First-principles data

When tetragonal perovskite RbTaO3 [P4mm] is calculated with GGA-PBE, the density is 7.540 g/cm³, the mean distance to the nearest neighbour is 2.131 Å, the lattice constant a is 4.041 Å, the lattice constant c is 4.240 Å and the shortest distance from Ta to another atom is 1.869 Å.
When WMoS4 [P-6m2] (-1% uniaxial strain along [11-20]) is calculated with PBE0, the calculated band gap is 2.04 eV. In the lab, unstrained WMoS4 (alloy, P63/mmc) shows a band gap of 1.4 eV (photoluminescence at ambient conditions).